1. platinum(IV) sulfide (PtS$_{2}$), atomically thin sheet: GFN1-xTB (tight binding) min. optical phonon freq. at Γ (imag. as negative) 252.6 1/cm
2. NiAs-type chromium antimonide, Pnma starting geometry: MACE-MPA-0 (machine-learned potential) volume per atom 21 Å3/atom [experiment: volume 19.88 Å³/atom (diffraction)]
3. ordered MgSe$_{0.25}$Te$_{0.75}$ (P3m1, trigonal), -0.75% equibiaxial strain in (0001): DFT (PBE) unit cell dimension a 4.487 Å, cell length c 14.77 Å, mass per unit volume 3.603 g/cm^3, mean nearest-neighbour (NN) spacing 2.721 Å, shortest Se nearest-neighbour distance 2.591 Å, longest Se bond length in the first coordination shell 2.680 Å
4. orthorhombic palladium disulfide: rVV10 DOS within ~0.4 eV of E$_{F}$ 0.168 states/eV per atom
5. Ga$_{2}$Al$_{2}$GeO$_{8}$ (Cm, monoclinic): DFT (PBEsol) electron effective mass 0.33 m0
6. zircon-type thulium vanadate, +2% strain applied along the [110] axis: DFT (PBE) (remark: doubtful: the gap is so narrow that the bands may be inverted) electron effective mass 6.95 m0
7. Cd2SeTe (R3m): DFT (PBE) ΔE (vs. P$\bar{4}$m2 phase) 3.68 meV per atom
8. Hf$_{3}$NbO$_{8}$ (I$\bar{4}$2m, tetragonal), -1.5% strain applied along the [001] axis: DFT-LDA (remark: doubtful: the average over energy may be far from the value at the Fermi level itself, and can even change the other way) DOS within ~0.4 eV of E$_{F}$ 0.336 states/eV per atom
9. Mn$_{6}$IrNiN$_{2}$ (Fm$\bar{3}$m, cubic): DFT (PBE) ΔE$_{f}$ -0.2 eV/atom
10. 4H-silicon carbide: PBE+D4 volume per atom 10 Å3/atom [experiment: SiC (R3m): volume 10.33 Å³/atom (diffraction)]
11. ScGaO$_{3}$ (P6$_{3}$/mmc, hexagonal): PET-MAD-S 1.6 (machine-learned potential) volume per atom 11 Å3/atom
12. Hf3MoN4 (Cmmm): DFT (PBE) ΔE$_{f}$ -1.5 eV/atom